Measurements on LiInS2 (Pna21) find a volume of 22.43 Å³/atom (diffraction). At the DFT-HSE06 level, lithium indium disulfide in R-3m, rhombohedral shows an average volume per atom of 18.6 Å³ per atom.